DFT results

Formula	Symmetry	System	Method	Remark	Result	experiment
ZrTi3Si8	C222	+1% biaxial strain in the (001) plane	PET-OMAD-S (machine-learned potential)	-	strain energy per atom 2.981 meV/atom; average in-plane normal stress (+ tensile, − compressive) 3.229 GPa	-
orthorhombic SnGeSi2O8	Pmmm, no. 47	-	revPBE+D3(BJ)	-	CBM effective mass 0.28 m_e	-
orthorhombic zirconium titanium nitride ZrTi2N3	Immm, no. 71	biaxially strained by -1% in the (001) plane	r2SCAN	-	atomic volume 10.3 Å³/atom	-
ScAl5N6	C2/m	-	PET-OMat-S+D3(BJ) (machine-learned potential)	without LO-TO splitting	highest optical phonon frequency at Γ 763 cm^-1	-
CuSnO2	-	sheet, +1% uniaxial strain along a shortest lattice vector	PBE+D3(BJ)	doubtful	DOS near E_F (about ±0.2 eV) 0.242 states/eV per atom	-
orthorhombic zirconium titanate	Cmmm, no. 65	biaxially strained by -0.8% in the (100) plane	LDA	-	atomic volume 11.1 Å³/atom	-
hexagonal manganese selenide	P63/mmc, no. 194	-	PBEsol	-	atomic volume 17.7 Å³/atom	MnSe (P63mc): volume 24.70 Å³/atom (diffraction)
tetragonal strontium lead fluoride SrPbF4	P4/nmm, no. 129	-	r2SCAN+D3(BJ)	-	density ρ 6.454 g cm⁻³; average nearest-neighbor distance 2.324 angstrom; unit-cell parameter a 4.451 angstrom; unit cell dimension c 9.632 angstrom; average nearest-neighbor distance at the 4-coordinate Sr site 2.480 angstrom	-
cubic In4P3N	P-43m, no. 215	-	PBE	-	E_f -0.07 eV/atom	-
monoclinic SiGe	Pm, no. 6	uniaxially strained by -3% along [001]	HSEsol	doubtful: the step to a band edge, which was taken from another method's bands, may not hold here	calculated E_g 0.62 eV	Si0.5Ge0.5 (alloy, amorphous): optical gap 1.45 eV (film, hydrogenated a-Si,Ge:H, about 50 at.% Ge, glow discharge, Tauc plot)
tetragonal gallium aluminum antimonide GaAl2Sb3	I-4m2, no. 119	uniaxially strained by +1% along [001]	PBE	without LO-TO splitting	highest optical phonon frequency at Γ 326 cm^-1	-
orthorhombic indium gallium selenide InGaSe2	I222, no. 23	-	rVV10	doubtful: the gap is so narrow that the bands may be crossed or inverted	calculated E_g (direct) 0.072 eV	-
rhombohedral strontium tantalum vanadium oxide SrTa2V2O11	R-3m, no. 166	-	PBE+U	-	net magnetization 0.00 μB/atom	-
Sn3GeSi2N8	Pm	-1% biaxial strain in the (100) plane	PBE	-	atomic volume 13.6 Å³/atom	-
PdIr	R-3m	+2.4% biaxial strain in the (0001) plane	PBEsol	-	average Fermi velocity 4.077 10⁵ m/s; strain energy per atom 27.28 meV/atom; average in-plane normal stress (+ tensile, − compressive) 12.06 GPa	-
Ga2AlN3	Cc	-3% biaxial strain in the (001) plane, other dimensions held	PET-MAD-S 1.6 (machine-learned potential)	-	strain energy per atom 33.24 meV/atom; average in-plane normal stress (+ tensile, − compressive) -17.13 GPa	-
rock-salt GeS	Fm-3m	at 10 GPa	SCAN	-	atomic volume 17.4 Å³/atom	GeS (Pnma) at ambient pressure: volume 20.54 Å³/atom (diffraction)
trigonal indium gallium arsenide InGaAs2	P3m1, no. 156	-	LDA	-	E_f -0.23 eV/atom	-
tetragonal magnesium cadmium germanide MgCdGe	I-4m2, no. 119	-	r2SCAN	-	DOS near E_F (about ±0.2 eV) 0.437 states/eV per atom; average Fermi velocity 8.405 10⁵ m/s	-
β-H2NiO2	-	at 0.5 GPa	r2SCAN+rVV10	-	wavenumber of the lowest-lying optical phonon at the Brillouin zone centre (negative if imaginary) 335.3 cm^-1	-
hexagonal sodium lithium barium nitride NaLiBa6N2	P-6m2, no. 187	(0001) in-plane biaxial strain of +3%, no out-of-plane cell relaxation	PW91	-	calculated E_g 0.00 eV	-
CaHgCl3	R3c	-	PET-MAD-S 1.6 (machine-learned potential)	-	atomic volume 28.5 Å³/atom	-
rhombohedral gadolinium yttrium antimonide GdYSb2	R-3m, no. 166	-	PBEsol+U	doubtful	DOS near E_F (about ±0.2 eV) 0.155 states/eV per atom; spin polarisation near the Fermi level 6.66 %	-
monoclinic Ge7Se6Te	C2/m, no. 12	-	PET-OMat-S (machine-learned potential)	-	E_f -0.18 eV/atom	-
monoclinic niobium hafnium carbide Nb4Hf2C3	C2/m, no. 12	-	r2SCAN	-	average nearest-neighbor distance at the 3-coordinate Hf site 2.276 angstrom	-
orthorhombic Sn3SiO8	Cmmm, no. 65	-	PBE0	-	calculated E_g (direct) 3.830 eV	-
tetragonal Cd2SeTe	P-4m2, no. 115	biaxially strained by -1.6% in the (001) plane	PET-OMAD-S+D3(BJ) (machine-learned potential)	-	wavenumber of the lowest-lying optical phonon at the Brillouin zone centre (negative if imaginary) 26.79 cm^-1	-
Bi2STe2	-	two-dimensional structure	PBE+D3(BJ)	-	calculated E_g (direct) 1.319 eV	-
orthorhombic tantalum niobium titanium nitride TaNbTiN3	Amm2, no. 38	-	PBEsol	-	atomic volume 10.3 Å³/atom	-
HfVH3	Cmcm	-	PBE	-	DOS near E_F (about ±0.2 eV) 0.525 states/eV per atom; spin polarisation near the Fermi level 24.78 %; maximum spin magnetic moment on a single atom 0.517 μB	-
tetragonal LaGe2TaO8	I-4m2, no. 119	-	PBE	-	E_f -2.29 eV/atom	-
δ-titanium nitride	-	-	LAK	-	bulk elastic modulus 276 GPa	bulk modulus 318 GPa (rock-salt)